First-principles data

[WC] Al₅GaAs₄Sb₂ in Cm: calculated band gap = 0.98 eV
[HSE06@PBE] α-MoTe₂, two-dimensional structure, 3-layer: calculated band gap = 1.23 eV [measured: MoTe2 (P63/mmc): optical gap 1.1 eV (nanostructure, 1 layer, absorption spectrum)]
[DFT (PBEsol)] CdIn (110) surface in P4/nmm, 8.9 Å thin film: calculated band gap = 0.00 eV
[HSE06@PBE] B₄AlAs₅ in Imm2: calculated band gap = 1.22 eV
[DFT (PBEsol)] ordered WGe₀.₅Si₁.₅ (010) surface in Amm2, 6.9 Å thin film: calculated band gap = 0.00 eV
[DFT (r2SCAN)] GaAl4As5 in Cm, (010) surface, 6.0 Å film: calculated band gap = 0.64 eV
[PW91] HfPtS₄ in P2/m (remark: doubtful: the cell's symmetry or starting geometry may have kept it from a lower structure): calculated band gap = 0.75 eV
[r²SCAN+rVV10] rhombohedral BiI₃ in R3̄, two-dimensional structure, 3-layer: calculated band gap = 2.73 eV [measured: BiI3 (6-layer polytype, R-3): band gap 2.8 eV (film, 1 layer, scanning tunnelling spectroscopy)]
[hybrid DFT (HSE06)] wurtzite CdTe (101̄0) surface in P6₃mc, 4.0 Å thin film: calculated band gap = 2.48 eV [measured: CdTe (wurtzite, P63mc): band gap 1.53 eV (nanostructure, micro-photoluminescence)]
[PBE+D3] AuCuAl₄ (100) surface in I422, 6.2 Å thin film: calculated band gap = 0.00 eV
[MS2] wurtzite MgO in P63mc, (10-10) surface, 5.7 Å film: calculated band gap = 3.18 eV [measured: bulk MgO (magnesia, Fm-3m): band gap 7.8 eV]
[GW (G0W0 from PBE)] ordered Sn₀.₂₅Ge₀.₅Si₀.₂₅O₂ in Pm: calculated band gap = 3.77 eV
[DFT (PBEsol)] Na3N in P6/mmm, (11-20) surface, 6.6 Å film: calculated band gap = 0.00 eV
[HSE06@PBE] ordered Ga₀.₅Al₀.₅N (112̄0) surface in P3m1, 6.3 Å thin film: calculated band gap = 3.55 eV
[DFT (PBEsol)] ordered ZnS₀.₅Se₀.₅ (112̄0) surface in P3m1, 3.9 Å thin film: calculated band gap = 2.95 eV
[DFT (PBE)] NiCoAl (110) surface in F4̄3m, 5.8 Å thin film: calculated band gap = 0.00 eV
[DFT (r2SCAN)] ordered In₀.₅Ga₀.₅As, thin film exposing the (100) face, t_film ≈ 12 Å, surface ∥ parent {11-20}_hex: calculated band gap = 1.30 eV
[PBE+D3] GaAlO₃ in R3c: calculated band gap = 3.65 eV [measured: GaAlO3 (alloy, R-3c): band gap 6.45 eV (film, XPS energy-loss onset)]
[DFT (r2SCAN)] CoNi3Ge2Si2 in Pm: calculated band gap = 0.00 eV
[DFT (PBEsol)] NiAg in R-3m: calculated band gap = 0.00 eV
[PBEsol0] MoCr2Ge6 in C222 (remark: doubtful: the step to a band edge, which was taken from another method's bands, may not hold here): calculated band gap = 1.44 eV
[DFT (r2SCAN)] ordered Sc₀.₄In₀.₄Al₀.₂N (100) surface in C2/m, 4.6 Å thin film: calculated band gap = 0.00 eV
[DFT (PBEsol)] LuAu₂In (110) surface in Fm3̄m, 9.8 Å thin film: calculated band gap = 0.00 eV
[HSE03] 3R-WS₂ in R3m, two-dimensional structure, 4-layer: calculated band gap = 1.40 eV [measured: WS2 (R3m): optical gap 2.0 eV (nanostructure, 1 layer, 295 K, photoluminescence)]
[DFT (PBEsol)] Cs₄Tl₃InI₈ in P3̄m1: calculated band gap = 2.45 eV
[r²SCAN0] CoP₂ in P2₁/c: calculated band gap = 1.71 eV [measured: band gap 0.34 eV (powder, temperature dependence of resistivity)]
[HSE06@PBE] rutile SnO2 in P42/mnm, (100) surface, 7.2 Å film: calculated band gap = 2.95 eV [measured: bulk SnO2 (P42/mnm): band gap 3.6 eV (bulk)]
[DFT (PBE)] rock-salt SrO (001) surface, 15.6 Å thin film: calculated band gap = 2.45 eV [measured: bulk SrO (Fm-3m): band gap 5.77 eV]
[HSE06@PBE] PbPTe₃ in R3̄, two-dimensional structure, 2-layer: calculated band gap = 1.46 eV
[DFT (r2SCAN)] TiAl2 in Cmmm, (010) surface, 6.0 Å film: calculated band gap = 0.00 eV
[HSE06@PBE] Ga3As2Sb in Imm2, (010) surface, 18.5 Å film: calculated band gap = 1.07 eV
[PBE+D3(BJ)] rock-salt LiCl (001) surface in Fm3̄m, 5.1 Å thin film: calculated band gap = 6.45 eV [measured: bulk LiCl (Fm-3m): band gap 9.4 eV]